Computed values

B4 N2 P1 Sb1 in Cm, (100) in-plane biaxial strain of -3% / r²SCAN+rVV10 / volume 11.0 Å³ per atom
F4 Nb1 in I4/mmm / r²SCAN+D3(BJ) (remark: doubtful: the average over energy may be far from the value at the Fermi level itself, and can even change the other way) / mean density of states in a window of roughly ±0.2 eV centred on E$_{F}$ 0.422 states/eV per atom
Pd1 Y3 Zn2 in P4/mmm / PBEsol / volume 21.4 Å³ per atom
Al3 B5 P1 Sb7 in Pmm2 / r2SCAN / volume 21.2 Å³ per atom
C$_{7}$H$_{7}$ClO$_{4}$ in P$\bar{1}$, P = 2 GPa / r²SCAN+D3(BJ) / a 3.476 Å / b-axis lattice constant 7.916 Å / mass density 1.859 g/cm3 / avg. NN distance r$_{NN}$ 1.148 Å / d$_{min}$(H–first shell) 0.974 Å / distance from hydrogen to the furthest atom in its first coordination sphere 1.082 Å; vs experiment: C7H7ClO4 (P-1): a = 3.729, b = 8.243, c = 13.056 Å (single crystal, 120 K, single-crystal diffraction, on the paper's own axes)
4H-ZnS, -1% [0001] uniaxial strain / PBEsol / frequency of the lowest Γ-point optical mode (negative values denote imaginary frequencies) 55.83 1/cm / mean electronic dielectric constant ε$_{∞}$ 6.027 / mean long-wavelength refractive index 2.455 / n$_{e}$ − n$_{o}$ 0.000; vs experiment: unstrained ZnS (F-43m): refractive index = 2.2653 (at 2000 nm, minimum deviation in a prism); unstrained ZnS (phase not stated): electronic permittivity = 5.14 (298 K); unstrained ZnS (wurtzite, P63mc): size of the birefringence = 0.02
C$_{5}$H$_{4}$Br$_{2}$OS$_{2}$ in C2/c, P = 4 GPa / HSE06+D3(BJ) / CBM effective mass 0.82 mₑ
Hf4TlGaN2 in P-6m2 / r2SCAN / mass density 13.13 g/cm3 / avg. NN distance r$_{NN}$ 2.423 Å / a 3.226 Å / unit cell dimension c 14.26 Å / ⟨d$_{NN}$⟩ (Tl site, 12-fold coordination) 3.158 Å
AgSc2AlO5 in P3m1 / r²SCAN+rVV10 / hole effective mass (harmonic mean over directions) 1.621 mₑ / median of the optical transition energies 7.506 eV
Br1 Sb1 Te1 in P3m1, constrained to the SbSeBr lattice / LDA / theoretical direct gap E$_{g}$,dir 0.406 eV
Be1 Se2 Te4 Zn5 in P3m1 / PBEsol0 / theoretical VBM–CBM gap 2.31 eV
Ca2 O7 Ta2 in Fd$\bar{3}$m, -0.8% [111] uniaxial strain / PET-MAD-S 1.6 (machine-learned potential) / volume 12.8 Å³ per atom; vs experiment: unstrained Ca2 O7 Ta2 (Fd-3m): volume = 12.67 Å³/atom (diffraction)